When Zr4AuGaN2 [P-6m2] is calculated with PET-OMAD-S (machine-learned potential), the bulk modulus is 148 GPa.
When ZrNbAlC [P$\bar{6}$m2] is calculated with SevenNet-l3i5 (machine-learned potential), the bulk modulus is 138 GPa.
We ran PBEsol on Ti$_2$Nb$_2$GaC$_3$ [P6$_3$/mmc] and found that its bulk modulus is 206 GPa.
We ran PET-OMat-S (machine-learned potential) on MgSc5Zn4 [P4/mmm] and found that its bulk modulus is 65 GPa.
We ran r2SCAN on Pb$_3$GeO$_8$ [P2] and found that its bulk modulus is 154 GPa.
When LaY$_3$Hf$_2$Zr$_2$O$_{14}$ [C2/m] is calculated with SevenNet-0 (machine-learned potential), the bulk modulus is 163 GPa.
We ran SevenNet-0+D3(BJ) (machine-learned potential) on KSnFI$_2$ [P2$_1$/m] (remark: doubtful: it relaxed to a cell whose proportions differ from the given one's by over 8%) and found that its bulk modulus is 12 GPa.
When Mg2Sc2Ag3Zn [P-4m2] is calculated with PBEsol, the bulk modulus is 81 GPa.
When Nb$_2$ZrCr [Cmmm] is calculated with r2SCAN, the bulk modulus is 146 GPa.
When TaWMo2C4 [P3m1] is calculated with PET-OMat-S (machine-learned potential), the bulk modulus is 336 GPa.
When ScAu$_8$Ag$_2$ [C2/m] is calculated with PET-MAD-S 1.6 (machine-learned potential), the bulk modulus is 107 GPa.
When tetragonal SiS2 [I-42d] is calculated with vdW-DF3-opt2, the bulk modulus is 31 GPa.
When SrLaCo [Cmcm] is calculated with r2SCAN, the bulk modulus is 12 GPa.
We ran PBEsol on ordered CsRu$_2$As$_{0.5}$P$_{1.5}$ [Amm2] and found that its bulk modulus is 50 GPa.
When RuAl$_6$Si$_2$ [P$\bar{6}$2m] is calculated with PET-OMAD-S (machine-learned potential), the bulk modulus is 101 GPa.
We ran PET-MAD-S 1.6 (machine-learned potential) on ordered In$_{0.75}$Ga$_{0.25}$P$_{0.5}$Sb$_{0.5}$ [R3m] and found that its bulk modulus is 54 GPa.
When Mg$_2$Ni$_3$In [P6$_3$/mmc] is calculated with PBEsol, the bulk modulus is 113 GPa.
When AgCuSb [P4/nmm] is calculated with PET-OMat-S (machine-learned potential), the bulk modulus is 83 GPa.
We ran WC on NaTl$_3$Br$_4$ [Cmmm] and found that its bulk modulus is 21 GPa.
When La2Fe2Al2C [C2/m] is calculated with MACE-MPA-0 (machine-learned potential) (remark: doubtful: it relaxed to a cell whose proportions differ from the given one's by over 8%), the bulk modulus is 69 GPa.
When SrCaCuN [Cmcm] is calculated with r2SCAN, the bulk modulus is 48 GPa.
When NiGaSnSiO$_6$ [R3] is calculated with PET-OMat-S (machine-learned potential), the bulk modulus is 155 GPa.
We ran r2SCAN on SrFe$_2$O$_6$ [P$\bar{3}$1m] and found that its bulk modulus is 115 GPa.
When Au3Cu2Zn3 [P-62m] is calculated with PBEsol, the bulk modulus is 132 GPa.
We ran r2SCAN on TaNb3Ru2 [Amm2] and found that its bulk modulus is 232 GPa.
We ran MACE-MPA-0 (machine-learned potential) on MgCdCoAs2O8 [P1] and found that its bulk modulus is 65 GPa.
When mercuric sulfide (HgS) [C2] is calculated with rVV10, the bulk modulus is 25 GPa. As measured, HgS (P3221) has a bulk modulus of 19.4 GPa (powder, high-pressure X-ray diffraction to 20 GPa).
We ran PET-MAD-S 1.6 (machine-learned potential) on Pd$_3$Au$_3$Cu$_2$ [Immm] and found that its bulk modulus is 137 GPa.
When CdHg4Te5 [I-4] is calculated with PBEsol, the bulk modulus is 42 GPa.
We ran HSE06 on NiIn$_2$ [Fm$\bar{3}$m] and found that its bulk modulus is 89 GPa.
We ran PBEsol on NbSiC2 [Pmn21] and found that its bulk modulus is 201 GPa.
We ran PBEsol on Ti6Ni3AgAl2 [I4mm] and found that its bulk modulus is 131 GPa.